Computed values

At the DFT (PBEsol) level, KHI$_2$ [I4/mcm] (remark: without LO-TO splitting) shows a highest optical phonon frequency at Γ of 896 cm-1. According to HSEsol, Ge$_3$Sn$_6$C [R3m] (at p = 3 GPa) has a mean density of states in a window of roughly ±0.2 eV centred on E$_F$ of 0.106 states/eV per atom. According to HISS, Cd3SnS4 [P4/mmm] has a V/N of 21 Å³ per atom. According to rVV10, ZrTi2SnS8 [P2/m] has a V/N of 22 Å³ per atom. According to DFT (r2SCAN), VMoNbC$_3$ [Imm2] has a theoretical density of 7.476 g/cc, an average distance from each atom to its closest neighbor of 2.136 Å, an a-axis lattice constant of 3.062 Å, a unit cell dimension b of 4.350 Å, a c lattice constant of 9.198 Å and a mean distance d$_{avg}$ of the 6 nearest atoms from the Mo site of 2.183 Å. According to DFT (PBEsol), La2Rh6BC [Fm-3m] has a wavenumber of the lowest-lying optical phonon at the Brillouin zone centre (negative if imaginary) of 77.78 cm-1. According to r2SCAN+D4, Rb6Au2IBr3 [C2] (on the lattice of Cs6Au2IBr3) has a theoretical bandgap of 3.6 eV. According to MACE-MPA-0+D3(BJ) (machine-learned potential), LaPtI [P$\bar{3}$m1] has a bulk modulus B of 26 GPa. According to DFT (r2SCAN), KNbO3 [Amm2] (-1.2% biaxial strain in the (001) plane) has a V/N of 13 Å³ per atom. Measurements on unstrained KNbO3 (Amm2) find a volume of 12.94 Å³/atom (diffraction). At the RS-DDH level, AlAs shows a theoretical bandgap of 2.1 eV. In experiments on it, the band gap is 2.16 eV (approximate). According to MACE-MPA-0 (machine-learned potential), Hg$_5$S$_3$Te$_2$ [I$\bar{4}$m2] has a wavenumber of the lowest-lying optical phonon at the Brillouin zone centre (negative if imaginary) of 19.45 cm-1. According to HISS, LiFeF4 [I-4] has a VRH shear modulus G of 4.65 GPa, an isotropic Young's modulus in the Voigt–Reuss–Hill (VRH) scheme of 11.48 GPa, a C11 of 15.55 GPa, a C12 of -0.77 GPa, a C13 of 5.71 GPa and a C33 of 12.84 GPa. According to DFT (PBEsol), Pt$_4$I$_3$Br$_5$ [P1] (remark: doubtful) has a directionally averaged hole effective mass (harmonic mean) of 0.646 m_0. At the SG4 level, MgHgO$_2$ [R$\bar{3}$m] shows a wavenumber of the lowest-lying optical phonon at the Brillouin zone centre (negative if imaginary) of 126.9 cm-1, an average electronic part of the relative permittivity of 5.429, a n$_∞$ (orientational average) of 2.330 and a signed birefringence (n$_ε$ − n$_ω$) of 0.308. According to r2SCAN+rVV10, FeGeO$_3$ [Pmma] (constrained to the CuGeO$_3$ lattice) has a theoretical bandgap of 0.0 eV. At the hybrid DFT (HSE06) level, Sr$_3$Ti$_2$SnO$_9$ [P$\bar{3}$m1] (-2.4% [11$\bar{2}$0] uniaxial strain) shows a theoretical lowest direct band-gap energy E$_{dir}$ of 4.311 eV. According to DFT (r2SCAN), KS [Immm] has a theoretical density of 1.806 g/cc, an average distance from each atom to its closest neighbor of 2.666 Å, an a-axis lattice constant of 4.798 Å, a unit cell dimension b of 6.516 Å, a c lattice constant of 8.373 Å and a mean distance d$_{avg}$ of the 5 nearest atoms from the K site of 3.206 Å. Experimentally, KS (P-62m) has a density of 1.95 g/cm³. At the WC level, Sr$_3$CaZn$_2$ [P4/mmm] shows a V/N of 33 Å³ per atom. At the optB88-vdW level, Y$_2$AlN$_3$ [Immm] shows a theoretical bandgap of 0.7 eV. According to MS0, YLuV2O8 [I-4m2] has a ΔE$_f$ of -3.2 eV per atom. At the mBEEF level, YAlF$_6$ [Fm$\bar{3}$m] shows a ΔE$_f$ of -4.1 eV per atom. At the PET-OMat-S (machine-learned potential) level, CsRbLi$_2$Se$_2$ [P4mm] shows a VRH shear modulus G of 11.50 GPa, an isotropic Young's modulus in the Voigt–Reuss–Hill (VRH) scheme of 28.41 GPa, a C11 of 37.55 GPa, a C12 of 11.27 GPa, a C13 of 11.85 GPa and a C33 of 21.60 GPa. According to DFT (r2SCAN), In$_3$GaSb$_4$ [P$\bar{4}$m2] has a theoretical density of 5.565 g/cc, an average distance from each atom to its closest neighbor of 2.780 Å, an a-axis lattice constant of 4.561 Å, a c lattice constant of 12.93 Å and a mean distance d$_{avg}$ of the 4 nearest atoms from the Sb site of 2.796 Å. At the DFT (r2SCAN) level, Cu$_2$SnGeO$_6$ [Pmm2] (remark: not the ground state) shows a magnetic moment of 0.2 μB/atom. At the MS2 level, MgRuPdIn [F$\bar{4}$3m] (remark: doubtful: it includes the strain energy of another functional's geometry) shows a ΔE$_f$ of -0.3 eV per atom. At the LAK level, InSnSb$_2$ [R$\bar{3}$m] (remark: doubtful) shows a mean density of states in a window of roughly ±0.2 eV centred on E$_F$ of 0.526 states/eV per atom. At the DFT (PBEsol) level, Ga$_5$P$_2$As$_3$ [R3m] (remark: without LO-TO splitting) shows a highest optical phonon frequency at Γ of 367 cm-1. At the rev-vdW-DF2 level, LaZrPd$_2$ [P4/mmm] (remark: doubtful) shows a ⟨v$_F$⟩ of 3.559 10⁵ m/s. According to MVS, AgHS [Aem2] has a theoretical lowest direct band-gap energy E$_{dir}$ of 3.018 eV. According to DFT (r2SCAN), NbPdAl [P6$_3$/mmc] (constrained to the NbPdGa lattice) has an average distance from each atom to its closest neighbor of 2.627 Å and a mean distance d$_{avg}$ of the 11 nearest atoms from the Al site of 2.787 Å. At the hybrid DFT (HSE06) level, Zr$_3$W$_2$ [I4/mmm] shows a ΔE$_f$ of 0.3 eV per atom. At the vdW-DF3-opt2 level, MgCdIn$_4$O$_8$ [F$\bar{4}$3m] shows a theoretical lowest direct band-gap energy E$_{dir}$ of 1.463 eV.